Simulation summary

- orthorhombic Nb2CsO4 [Pmm2]: GGA-PBEsol net spin moment 0.00 μ_B/atom
- GdAg6Ge2 [I4/mmm]: r²SCAN cell volume per atom 18.8 Å³ per atom
- BaFe2O4 [Fmmm]: r²SCAN cell volume per atom 16.4 Å³ per atom [experiment: BaFe2O4 (Cmc21): volume = 15.40 Å³/atom (diffraction)]
- cubic NaKF2 [Fd-3m]: HSE06 calculated smallest valence-to-conduction band separation at the same k-point 8.43 eV
- rhombohedral Ni12B6Sb [R-3m]: GGA-PBE cell volume per atom 10.2 Å³ per atom
- trigonal Ba2As [P-3m1]: r²SCAN+rVV10 E_form -1.07 eV atom⁻¹
- TiNbRu2As2 [P-4m2]: GGA-PBEsol net spin moment 0.00 μ_B/atom
- monoclinic TiAl2BeO6 [P21]: r²SCAN cell volume per atom 8.8 Å³ per atom
- orthorhombic FeMnCsS3 [C2221]: r²SCAN cell volume per atom 26.9 Å³ per atom
- monoclinic CrNaPO4 [P21/m]: r²SCAN+U+rVV10 maximum on-site magnetic moment 3.10 μ_B, saturation magnetisation μ_0M_s 0.00 T, lowest energy among non-FM spin configurations, referenced to FM -11 meV per magnetic atom
- monoclinic molybdenum(II) chloride (MoCl2) [C2/m]: r²SCAN+U+rVV10 E_form -1.02 eV atom⁻¹ [experiment: MoCl2 (Cmce): formation enthalpy = -285.8 kJ/mol (298.15 K)]
- orthorhombic MgMnO4H2 [Fdd2]: GGA-PBE calculated density 3.80 g/cc, energy relative to competing phases 34 meV/atom, cohesive energy 4.50 eV atom⁻¹